Calculated properties

GGA-PBEsol predicts that the (11-20) surface of CoAl (R-3m) (6.8 Å film) has a net magnetic moment μ of 0.40 μ_B/atom. HSE predicts that spinel CdCr2S4 (Fd-3m) has a net magnetic moment μ of 0.86 μ_B/atom. In the lab, CdCr2S4 (Fd-3m) shows a saturation moment per atom of 0.8571 μB.